Simulation summary

At the GGA-PBEsol level, NbTi3O8 (space group Immm, #71) (with the lattice vectors of Ti3VO8) shows a mean nearest-neighbour distance of 1.941 Å and a mean bond length between the Nb site and its 6 nearest neighbours of 1.967 Å.
At the LDA level, Zn3S2Se (space group P3m1, #156) (ε_biax = +2.4% in the (11-20) plane) shows a hole effective mass mh* harmonically averaged over directions of 0.276 m_e.
According to GGA-PBE, AuSmSi (space group P4/nmm, #129) has a near-Fermi-level density of states (DOS, window half-width ≈ 0.2 eV) of 2.745 states/eV per atom, a spin polarization ratio near the Fermi energy of 76.54 % and a maximum local spin moment of 5.419 μB.
At the PBE+D3(BJ) level, Bi3AsSe3Te3 (space group R3m, #160) (remark: doubtful: the gap is so narrow that the bands may be inverted) shows an effective mass of electrons of 0.08 m_e.
According to GGA-PBEsol, Ru2GeSi (space group P4/mmm, #123) has a lowest zone-center optical phonon frequency (negative if imaginary) of 118.9 cm^-1.
At the SevenNet-0 (machine-learned potential) level, ZrHfN2 (space group Pmmn, #59) (ε_biax = +2% in the (001) plane) shows a strain energy Es of 12.53 meV atom⁻¹ and an average of the two in-plane principal stresses (tension taken as positive) of 8.224 GPa.
At the GGA-PBEsol level, lacunar spinel AlMo4S8 (space group F-43m, #216) (ε_biax = +1.5% in the (001) plane) shows a maximum local spin moment of 0.111 μB, a strain energy Es of 3.528 meV atom⁻¹ and an average of the two in-plane principal stresses (tension taken as positive) of 2.260 GPa.
According to GGA-PBE, Cu2NiCo (space group Pmm2, #25) ([001] axis strained uniaxially by +1%) has an atomic volume of 11.5 Å³ per atom.
According to GGA-PBEsol, NiCo7Si8 (space group R3, #146) (under biaxial strain of +1.5% in the (0001) plane, other dimensions fixed) has a near-Fermi-level density of states (DOS, window half-width ≈ 0.4 eV) of 0.323 states/eV per atom, a strain energy Es of 7.871 meV atom⁻¹ and an average of the two in-plane principal stresses (tension taken as positive) of 7.750 GPa.
According to GGA-PBEsol, MnNaO2 (space group P-1, #2) (under biaxial strain of -3.6% in the (001) plane, other dimensions fixed) has a maximum local spin moment of 2.969 μB and an average of the two in-plane principal stresses (tension taken as positive) of -11.71 GPa. As measured, unstrained MnNaO2 (P-1) has an ordered moment of 2.92 μB (for Mn, neutron powder diffraction).
At the GGA-PBE level, half-Heusler TiPtGe (space group F-43m) (-0.5% biaxial strain in the (111) plane) shows a lowest zone-center optical phonon frequency (negative if imaginary) of 192.9 cm^-1.
According to GGA-PBEsol, TaAlBa2O6 (space group P4/mmm, #123) (ε_biax = +1% in the (001) plane) (remark: doubtful) has an effective mass of electrons of 0.41 m_e.